{"formula": "Ag5InSnSb", "sg": "Pmm2", "case": "+3% (001) biaxial strain", "xc": "PW91", "calculated energy band gap [eV]": 0.0}
{"formula": "Ga2AlBN4", "sg": "P3m1", "xc": "r2SCANh", "calculated energy band gap [eV]": 3.7}
{"formula": "MgZn2O3", "sg": "C2", "case": "C2 site ordering, fraction of unlike pairs = 56%", "xc": "PBE", "calculated energy band gap [eV]": 1.5, "experiment": "MgZn2O3 (alloy, P63mc): band gap 3.99 eV (film, optical transmission)"}
{"formula": "Mo4SSeTe6", "sg": "P3m1", "xc": "rev-vdW-DF2", "remark": "doubtful: the gap is so narrow that the bands may be crossed or inverted", "calculated energy band gap [eV]": 0.0}
{"formula": "WCu", "sg": "P4/mmm", "case": "-1% (001) biaxial strain", "xc": "PBEsol", "calculated energy band gap [eV]": 0.0}
{"formula": "MnFePd2", "sg": "I-4m2", "case": "lattice parameters set to MnFeNi2 values", "xc": "PBE", "calculated energy band gap [eV]": 0.0}
{"formula": "TiF", "sg": "Fm-3m", "case": "external pressure of 10 GPa", "xc": "PBE", "calculated energy band gap [eV]": 0.0}
{"formula": "GeHf2N4", "sg": "R3m", "xc": "HSE06@PBE", "calculated energy band gap [eV]": 1.5}